Computed values

Calculations on a (010) slab of GaIn₂YN₄ (Cm, #8) (5.4 Å film) with SevenNet-l3i5 (machine-learned potential) yield a surface energy σ of 1.07 J/m^2. Calculations on a (11-20) slab of rhombohedral tetraaluminium tricarbide (R-3m, #166) (6.7 Å film) with PBEsol yield a conduction band minimum below the vacuum level of 3.37 eV. Calculations on a (110) slab of CoTi (Pm-3m, #221) (10.4 Å film) with LDA yield a density of states within about 0.2 eV of the Fermi energy of 0.890 states/eV per atom and a maximum spin magnetic moment on a single atom of 0.003 μB. With PBEsol, we obtain for a neutral O-site vacancy (2-fold site) in tetragonal perovskite VPbO₃ (30-atom cell) a density of states within about 0.4 eV of the Fermi energy of 0.408 states/eV per atom, a DOS spin polarization near EF of 87.50 %, a total spin moment per cell of 6 μB and a maximum spin magnetic moment on a single atom of 0.739 μB. Calculations on a neutral Zn vacancy in CdZnSn2O6 (R3) (40-atom cell, from the pure elements) with PBEsol yield a formation energy of 6.20 eV. Calculations on a neutral Se-on-Ga antisite defect (site 2 of 2) in defect chalcopyrite mercury selenogallate (I-4, #82) (35-atom cell) with HSE06@PBE yield a theoretical max. energy gap near EF of 0.998 eV, a theoretical E_LUMO − E_HOMO of 0.998 eV and a total spin moment per cell of 1 μB. Experimentally, undoped HgGa2Se4 (I-4) has a band gap of 1.95 eV. With PBEsol, we obtain for Cd4HgTe5 (Imm2) a volume of 34.4 Å^3/atom. Calculations on Zr₂HfN₄ (Imma, #74) with revPBE yield an alloy formation enthalpy from the Fd-3m parent compounds Hf₃N₄ and Zr₃N₄ of -5.358 meV per atom. With PBEsol, we obtain for a Zn dopant on a Si site in A15 trichromium silicide (12.5% Zn) a density of states within about 0.4 eV of the Fermi energy of 0.674 states/eV per atom. Calculations on a (11-20) slab of GaAuTe₂ (P3m1, #156) (6.6 Å film) with PET-OMat-S (machine-learned potential) yield a surface energy σ of 0.13 J/m^2. Calculations on a Si dopant on a P site (next to 4 Nb and 2 Ta) in Nb₂Ta₂AsP₃ (C2, #5) (16.7% Si) with r2SCAN yield a lattice parameter along the a axis of 4.775 Å, a unit cell dimension b of 11.47 Å, a lattice parameter c of 4.775 Å, a mean dopant–neighbour distance over the 6 closest atoms of 2.597 Å and a volume change per atom of 0.715 %. With PET-MAD-S 1.6 (machine-learned potential), we obtain for Na4MgTe2BrCl (I4mm) a volume of 26.3 Å^3/atom. With PET-OMat-S (machine-learned potential), we obtain for dimolybdenum nitride (P6₃/mmc, #194) a volume of 12.2 Å^3/atom. When Mo2N (I41/amd) is measured, the volume is 11.76 Å³/atom (diffraction). With revPBE, we obtain for a (100)-cut slab of CuAu₂Pt₃ (about 9 Å thick (on the ordered crystal's own axes), with Ni for the outermost Au) (remark: doubtful) a density of states within about 0.2 eV of the Fermi energy of 1.106 states/eV per atom. Calculations on a neutral Sb-on-P antisite (site 3 of 3) in Ga5AlP3Sb3 (P3m1) (36-atom cell) with PBE yield a theoretical E_LUMO − E_HOMO of 0.000 eV. Calculations on a neutral P-on-S antisite defect (site 2 of 3) in TiP₂S₆ (Fdd2, #43) (36-atom cell) with HSE06 yield a theoretical E_LUMO − E_HOMO of 1.561 eV, a total spin moment per cell of 1 μB and a maximum spin magnetic moment on a single atom of 0.330 μB. Calculations on AlInN₂ (P3m1, #156) with PBE yield a highest Gamma-point phonon wavenumber of the calculated cell of 690.7 1/cm. Calculations on GeSb₂Se₄ (R3m, #160) with rVV10 yield a lattice parameter along the a axis of 4.088 Å and a lattice parameter c of 39.50 Å. With PBE+D3(BJ), we obtain for SbAlSe3 (P3m1) (remark: doubtful) a direction-averaged optical dielectric constant of 11.35 and a static refractive index n(0) averaged over directions of 3.370. With PET-OMat-S (machine-learned potential), we obtain for a (0001) slab of β-trigermanium tetranitride (6.2 Å film) a surface energy σ of 1.88 J/m^2. With HSE06, we obtain for a (110) slab of RuOsAs₄ (P2/m, #10) (8.0 Å film) a workfunction of 5.11 eV. With r2SCAN, we obtain for a neutral Si-site vacancy (site 2 of 2) in SnGeSi₂O₈ (Cmm2, #35) (24-atom cell) a total spin moment per cell of 4 μB and a maximum spin magnetic moment on a single atom of 0.544 μB. With rVV10, we obtain for a neutral Ni vacancy in NiGaS2Br2 (Pmm2) (24-atom cell) a mean outward displacement of first-shell atoms from the defect site of 0.182 Å and a maximum host-atom displacement of 0.461 Å. Calculations on a (100) slab of RhLaGe₃ (I4mm, #107) (6.6 Å film) with LDA+SOC (remark: doubtful: it includes the strain energy of another functional's geometry) yield a surface energy σ of 1.24 J/m^2. Calculations on GeWO₅ (Cm, #8) with SevenNet-l3i5 (machine-learned potential) yield a highest Gamma-point phonon wavenumber of the calculated cell of 999.9 1/cm. With r²SCAN+rVV10, we obtain for hafnium(IV) chloride (P2/c, #13) (remark: doubtful: it includes the strain energy of another functional's geometry) a ΔEf of -2.17 eV/atom. In the lab, it shows a formation enthalpy of -991 kJ/mol. Calculations on a free-standing 2D crystal of diantimony triselenide (Pnma, #62) (3 layers) with PBE+D3(BJ) yield a VBM depth below vacuum of 4.97 eV. In experiments on Sb2Se3 (orthorhombic, Pbnm setting, Pnma), the ionisation energy is 5.13 eV ((100) face, XPS valence band edge and secondary electron cut-off). Calculations on an Al dopant on a Fe site in Ni₃Co₃FeGe (P4mm, #99) (1 in 4) with r2SCAN yield a density of states within about 0.4 eV of the Fermi energy of 0.667 states/eV per atom, a DOS spin polarization near EF of -55.08 %, a total spin moment per cell of 32.53 μB and a maximum spin magnetic moment on a single atom of 3.024 μB. Calculations on ZnMgHg₆S₆Se₂ (Cm, #8) with PET-MAD-S 1.6 (machine-learned potential) yield a volume of 25.7 Å^3/atom. With PBE, we obtain for a sheet of SnGeS2 a conduction band minimum below the vacuum level of 3.88 eV. Calculations on a (001) slab of gold (Fm-3m, #225) (12.5 Å film) with PBEsol (remark: doubtful: it includes the strain energy of another functional's geometry) yield a surface energy σ of 1.21 J/m^2. In experiments on Au (Fm-3m), the mean surface energy is 1.41 J/m² (near melting point). With LDA, we obtain for magnesium metaphosphate (C2/m, #12) an isotropic aggregate VS of 4.097 km s⁻¹ and a Debye temperature ΘD from the average sound velocity of 607.1 K.